DFT results

Formula  Symmetry  System  Method  Remark  Result  observed
Ga4N2AsSb  Pmm2, #25  -  BEEF-vdW  -  formation enthalpy 0.0 eV/atom  -
SbAlF6  R-3  -  r²SCAN  -  volume 14 Å3/atom  -
ordered Cd0.25Hg0.25Zn0.5S  R3m, #160  -  HISS  -  theoretical minimum vertical band gap 2.078 eV  -
CsCl-type CoSi  Pm-3m  -  HSEsol  without LO-TO splitting  highest-frequency Γ mode without LO–TO splitting 292 1/cm  CoSi (B20 cubic, P213): highest zone-centre phonon = 423.4 cm⁻¹ (single crystal, 40 K, inelastic neutron scattering)
rutile-type RuO2  -  (110)-plane biaxial strain: +1%  HISS  -  near-Fermi-level density of states (DOS, window half-width ≈ 0.2 eV) 0.108 states/eV per atom  -
ZrNb5N6  R32  -  HSE06  -  theoretical band gap 0.0 eV  -
GeSi3C6  Cm  -  LDA  -  formation enthalpy 0.5 eV/atom  -
BaScAgS2Se  Cmcm  at 1 GPa  r²SCAN  -  static ε_r 25  -
LuZnAl  Imma, #74  -  SCAN+rVV10  doubtful: the average over energy may be far from the value at the Fermi level itself, and can even change the other way  near-Fermi-level density of states (DOS, window half-width ≈ 0.2 eV) 0.594 states/eV per atom  -
InBiS2  C2/m  at 4 GPa  GGA-PBEsol  -  a 16.63 Å; cell parameter along the b axis 3.651 Å; length of lattice vector c 6.231 Å; ρ 6.818 g/cm³; ⟨d_NN⟩ 2.589 Å; shortest S nearest-neighbour distance 2.552 Å  -
As2O3  P31c, #159  at p = 7.5 GPa  MACE-MPA-0 (machine-learned potential)  -  volume 13 Å3/atom  As2O3 (P21/c) at ambient pressure: volume = 15.41 Å³/atom (diffraction)
BaSnSSe  Pmm2, #25  -  TASK  -  hole effective mass (harmonic mean over directions) 0.260 mₑ  -